Computed values

Formula, Symmetry, Case, Method, Remark, Volume per atom [A^3/atom], observed
C54 TiSi2, Fddd, -1% (010) biaxial strain, r2SCAN meta-GGA, -, 13.7, unstrained TiSi2 (Fddd): volume 14.14 Å³/atom (diffraction)
tetragonal Al7 Cu1, P4/mmm, -, DFT-LDA, -, 15.0, -
tetragonal ordered ZnSe0.2Te0.8, I-4m2, -, DFT (PBEsol), -, 26.7, -
Ti3Mo3Ge2Si, P-62m, -, MS-PBEl, -, 15.4, -
triclinic Ga2 Mg1 S1 Se1 Te2, P1, -, DFT (PBEsol), -, 27.4, -
trigonal Cd1 Mg2 O3, P-3m1, P = 4 GPa, HSE12, -, 10.2, -
Ca3AuN, Pm-3m, -, PET-MAD-S 1.6 (machine-learned potential), -, 22.2, volume 22.42 Å³/atom (diffraction)
CuAlSn2O6, R3, at 8 GPa, PET-OMat-S (machine-learned potential), -, 10.8, -
tetragonal In1 La2 Mg1 N1, P4/mmm, -, r2SCAN meta-GGA, -, 24.0, -
body-centered cubic Li, -, uniaxial strain ε = +2.4% along [001], HISS, -, 21.4, "unstrained Li (Im-3m): volume 21.63 Å³/atom (293 K, diffraction)"
orthorhombic Co2 Cu2 La1 Ni1, Cccm, -, PET-OMat-S (machine-learned potential), -, 14.8, -
ZrSi, P21/m, -, HSE06 hybrid DFT, -, 17.4, ZrSi (Cmcm): volume 17.49 Å³/atom (diffraction)
rhombohedral Mn1 Ru1, R-3m, -, r²SCAN+rVV10, not the ground state; doubtful, 12.1, -
trigonal ordered Cd0.75Hg0.25S0.75Te0.25, P3m1, -, HISS, -, 27.4, -
triclinic F6 Fe1 In1, P-1, uniaxial strain ε = -1% along [11-20], PBEsol0, -, 14.1, -
trigonal Co3 Fe2 Si1, P-3m1, -, r2SCAN meta-GGA, -, 11.2, -
trigonal Cd1 Se3 Zn2, P3m1, -, DFT-LDA, -, 23.6, -
AlAs, Pa-3, -, AM05, -, 20.9, AlAs (F-43m): volume 22.67 Å³/atom (diffraction)
tetragonal Fe1 Nb3 Rh2, P4/mmm, -, HSE03, doubtful, 15.4, -
Cd2SSe, P-4m2, -, HSE06 hybrid DFT, -, 27.2, -
BeTe, F-43m, -, OFR2, -, 22.4, -
tetragonal Ag5 Nb1, P4/mmm, -, MACE-MPA-0 (machine-learned potential), -, 17.9, -
cubic Fr2 I6 In1 Y1, Fm-3m, -, DFT (PBEsol), -, 48.3, -
monoclinic Ge1 Pb7 Y4, Cm, -, MACE-MPA-0 (machine-learned potential), -, 28.2, -